DFT results

BaMnCoP2 (space group I-4m2, No. 119) | PET-OMat-S (machine-learned potential) (remark: without LO-TO splitting) | highest zone-center phonon 405 cm⁻¹
CrSi (space group P213, No. 198) | LDA | volume 11.6 Å³ per atom; vs lab value: volume 12.33 Å³/atom (diffraction)
ZrV (space group P4/nmm, No. 129) | r²SCAN | density of states within about 0.2 eV of the Fermi level 1.008 states/eV per atom | mean Fermi velocity 2.930 10⁵ m/s | Drude plasma energy (mean over directions) 4.022 eV | Drude plasma energy (in the basal plane) 4.481 eV | Drude plasma energy (along c) 2.894 eV | resistivity times mean free path, ρλ (mean over directions) 11.28 10⁻¹⁶ Ω m²
Zr4Ta4HgAu3 (space group I4mm, No. 107) | LDA (remark: doubtful: it includes the strain energy of another functional's geometry) | formation energy -0.29 eV per atom
Ag2PbI4 (space group C2/m, No. 12) | PBEsol | volume 36.8 Å³ per atom
B3PAsSb (space group Cm, No. 8) | r²SCAN | volume 14.3 Å³ per atom
Sc2NbZn (space group P4/mmm, No. 123), (100)-plane biaxial strain: -3.6% | r²SCAN | lattice constant c 7.697 Å | density 5.503 g/cm³ | mean distance to the nearest neighbour 2.883 Å | shortest distance from Sc to its first shell of neighbours 2.839 Å | longest distance from Sc to its first shell of neighbours 3.228 Å | strain normal to the (100) plane 3.255 %
YPbGe (space group Pm) | r2SCAN+SOC (remark: doubtful) | density of states within about 0.4 eV of the Fermi level 0.416 states/eV per atom
Y2RuCo3 (space group R-3m), on the lattice of Sc2RuCo3 | vdW-DF | magnetic moment 0.26 μB per atom
LaLuScCd3 (space group I4/mmm, No. 139) | HSE06 | density of states within about 0.4 eV of the Fermi level 0.713 states/eV per atom
ordered Mg0.5Cd0.5GeP1.5As0.5 (space group P1, No. 1), under uniaxial strain of +4.5% in the [010] direction | PBEsol | calculated band gap 0.87 eV
Ni4Au (space group R-3m, No. 166), at 8 GPa | r²SCAN | lattice constant a 2.590 Å | lattice constant c 30.49 Å | density 12.14 g/cm³ | mean distance to the nearest neighbour 2.442 Å | shortest distance from Ni to its first shell of neighbours 2.405 Å | longest distance from Ni to its first shell of neighbours 2.698 Å
ordered K2Se0.5Te0.5 (space group R-3m, No. 166) | PBEsol | shear modulus (Hill average) 7.60 GPa | Young's modulus (Hill average) 19.63 GPa | elastic constant C11 25.14 GPa | elastic constant C12 10.72 GPa | elastic constant C13 10.91 GPa | elastic constant C33 25.69 GPa
BaSnF6 (space group Fm-3m), +1.6% biaxial strain in the (001) plane, other dimensions held | PBEsol+D3 (remark: without LO-TO splitting) | highest zone-center phonon 561 cm⁻¹
ordered Mg0.5Zn0.5O (space group P-6m2, No. 187) | HSE06 | calculated smallest direct gap 3.649 eV; vs lab value: Mg0.5Zn0.5O (alloy, P63mc): band gap 4.5 eV (film)
cinnabar CdTe (space group P3121, No. 152), (10-10)-plane biaxial strain: +2.4% | r2SCANh | calculated band gap 1.07 eV; vs lab value: unstrained CdTe (zinc blende, F-43m): band gap 1.5 eV
Y2SSe2 (space group R-3m, No. 166) | r2SCAN+D3(BJ) | formation energy -2.21 eV per atom
In5PAs2Sb2 (space group Imm2) | vdW-DF2 | calculated band gap 0.00 eV
1T-PtSe2, under uniaxial strain of +1% in the [11-20] direction | rVV10 | calculated band gap 0.00 eV; vs lab value: PtSe2 (1T, P-3m1): band gap 0.62 eV (film, bilayer, scanning tunneling spectroscopy)
ordered Mg0.5Zn0.5S0.25Te0.75 (space group Pmm2, No. 25), under uniaxial strain of +2% in the [100] direction | PBEsol (remark: doubtful) | mean electronic relative permittivity 6.885 | long-wavelength refractive index (mean over directions) 2.624
ScCu2InO4 (space group P-3m1, No. 164) | HSE06 | calculated smallest direct gap 3.100 eV
TiV2C2 (space group R-3m) | PBEsol | lowest optical phonon at the zone centre (negative if imaginary) 163.6 cm⁻¹
LiZrPtGa (space group F-43m, No. 216), +4.5% (001) biaxial strain, out-of-plane dimension fixed | PET-MAD-S 1.6 (machine-learned potential) | energy relative to the unstrained cell 48.10 meV/atom | mean in-plane stress, positive in tension 9.829 GPa
Ba2CaSe3 (space group P-3m1, No. 164) | SevenNet-l3i5 (machine-learned potential) | formation energy -2.02 eV per atom